Simulation summary

Experimentally, Na3Bi (P63/mmc) has a = 5.448, c = 9.655 Å (Na3As type) and a density of 3.7 g/cm³. DFT-PBEsol predicts that hexagonal Na3Bi (space group P63/mmc) has a lattice parameter a of 5.410 Å, a lattice constant c of 9.628 Å, a volumetric mass density of 3.782 g/cc, an average nearest-neighbor distance ⟨dNN⟩ of 3.163 Å and a min. internuclear distance of 3.124 Å.
DFT-PBE gives a Ga_Zn center (site 1 of 2) in 4H-ZnS (x_Ga = 6.25%) a lattice parameter a of 3.863 Å, a lattice constant c of 12.63 Å, a mean dopant-site bond length (CN = 4) of 2.456 Å and a change in cell volume per atom of 1.219 %.
PBE+D3(BJ) predicts that Mo1 S3 Se1 W1 (space group Pm) has a lattice parameter a of 5.515 Å, a b-axis length of 3.188 Å, a lattice constant c of 6.375 Å, a volumetric mass density of 7.036 g/cc, an average nearest-neighbor distance ⟨dNN⟩ of 2.422 Å and a conventional unit cell angle β of 106.7 °.
Measurements on As3 Cd4 Rb1 (R-3m) find a = 4.475, c = 36.946 Å (200 K, diffraction). DFT-PBEsol predicts that As3 Cd4 Rb1 (space group R3̄m) has a lattice parameter a of 4.473 Å and a lattice constant c of 36.70 Å.
In experiments on SnCu (P63/mmc), a = 4.198, c = 5.096 Å (NiAs type). DFT (LDA) gives NiAs-type SnCu (space group P63/mmc) a lattice parameter a of 4.076 Å and a lattice constant c of 4.936 Å.
DFT-PBE predicts that an Al_Cd center (site 4 of 4) in Cd4 Se3 Te3 Zn2 (space group Cm) (x_Al = 12.5%) has a lattice parameter a of 16.34 Å, a b-axis length of 4.441 Å, a lattice constant c of 10.50 Å, a mean dopant-site bond length (CN = 4) of 2.542 Å and a change in cell volume per atom of -0.339 %.
DFT-PBE predicts that a S_N center in ordered Sc₀.₅Ga₀.₅N (space group R3̄m) (site fraction 1/14) has a lattice parameter a of 3.178 Å, a lattice constant c of 15.28 Å, a mean dopant-site bond length (CN = 6) of 2.445 Å and a change in cell volume per atom of 4.568 %.
DFT-PBEsol predicts that a F_O center (site 6 of 6) in ordered Mg₀.₅Zn₀.₅O (space group P3m1) (site fraction 1/18) has a lattice parameter a of 3.275 Å, a lattice constant c of 15.61 Å, a mean dopant-site bond length (CN = 4) of 2.178 Å and a change in cell volume per atom of 1.827 %.
Measurements on Ir1 Mn3 (L12 (AuCu3 type), Pm-3m) find a density of 11070 kg/m³. DFT-PBEsol predicts that Ir1 Mn3 (space group P6₃/mmc) has a lattice parameter a of 5.115 Å, a lattice constant c of 4.005 Å, a volumetric mass density of 13.07 g/cc, an average nearest-neighbor distance ⟨dNN⟩ of 2.445 Å and a min. internuclear distance of 2.413 Å.
When CrSb (P63/mmc) is measured, a = 4.12, c = 5.48 Å (NiAs type (B8)) and the density is 7.11 g/cm³. DFT-PBE predicts that NiAs-type CrSb (space group P6₃/mmc) has a lattice parameter a of 4.017 Å, a lattice constant c of 5.864 Å, a volumetric mass density of 7.043 g/cc, an average nearest-neighbor distance ⟨dNN⟩ of 2.744 Å and a min. internuclear distance of 2.744 Å.
PBE+D3(BJ) predicts that As substituting for S (next to 3 Hf) in HfSnS4 (space group P-3m1) (1 in 16) has a lattice parameter a of 3.642 Å, a lattice constant c of 11.34 Å, a mean dopant-site bond length (CN = 3) of 2.680 Å and a change in cell volume per atom of -1.464 %.
DFT-PBEsol gives Mg6 O4 S1 Se1 (space group P3̄m1) a lattice parameter a of 3.240 Å and a lattice constant c of 16.18 Å.
DFT-PBEsol predicts that MgZnSe2 (space group P3m1) has a lattice parameter a of 4.086 Å and a lattice constant c of 6.711 Å.
rev-vdW-DF2 gives Cd1 Cl6 Si1 (space group R3) a lattice parameter a of 6.306 Å, a lattice constant c of 16.99 Å, a volumetric mass density of 3.007 g/cc, an average nearest-neighbor distance ⟨dNN⟩ of 2.292 Å and an average interlayer distance d of 5.664 Å.
DFT (r2SCAN) gives a F_O center (site 2 of 4) in Ba2 Hf3 O9 Sr1 (space group Cmmm) (x_F = 11.1%) a lattice parameter a of 5.899 Å, a b-axis length of 17.57 Å, a lattice constant c of 4.166 Å, a mean dopant-site bond length (CN = 2) of 2.083 Å and a change in cell volume per atom of 1.113 %.
In experiments on ScF3 (Pm-3m), a = 4.01 Å (cubic, A-site-vacant perovskite). DFT (r2SCAN) predicts that ScF3 (space group Pm-3m) has a lattice parameter a of 4.042 Å.
DFT-PBE gives In5P2As3 (space group Cm) a lattice parameter a of 7.467 Å, a b-axis length of 4.311 Å and a lattice constant c of 17.78 Å.
DFT-PBEsol gives Mg1 Mn1 Te2 (space group P3m1) a lattice parameter a of 4.508 Å and a lattice constant c of 21.87 Å.
PBE+D3(BJ) predicts that As7 Sb1 (space group Pm) has a lattice parameter a of 6.666 Å, a b-axis length of 3.859 Å and a lattice constant c of 7.201 Å.
Experimentally, Na2PtO2 (Immm) has a = 3.119, b = 4.585, c = 9.588 Å (diffraction, on the paper's own axes). DFT-PBE predicts that Na2PtO2 (space group Immm) has a lattice parameter a of 3.174 Å, a b-axis length of 4.650 Å, a lattice constant c of 9.595 Å, a volumetric mass density of 6.403 g/cc, an average nearest-neighbor distance ⟨dNN⟩ of 2.182 Å and a min. internuclear distance of 2.068 Å.
DFT (r2SCAN) gives SnSi3 (space group R-3m) a lattice parameter a of 4.047 Å and a lattice constant c of 39.83 Å.
DFT-PBEsol gives N3 Nb2 Ta1 (space group P6̄m2) a lattice parameter a of 2.931 Å and a lattice constant c of 8.587 Å.
DFT-PBE gives a Ga_Sn center (next to 6 S) in ordered SnS₁.₇₅Se₀.₂₅ (space group R3m) (site fraction 1/8) a lattice parameter a of 7.550 Å, a lattice constant c of 17.70 Å, a mean dopant-site bond length (CN = 6) of 2.510 Å and a change in cell volume per atom of -2.094 %.
DFT-PBE predicts that a Co_Cu center (site 2 of 2) in Cu2 K1 Se4 V1 (space group Ama2) (x_Co = 25%) has a lattice parameter a of 7.762 Å, a b-axis length of 18.85 Å, a lattice constant c of 5.588 Å, a mean dopant-site bond length (CN = 4) of 2.354 Å and a change in cell volume per atom of -0.677 %.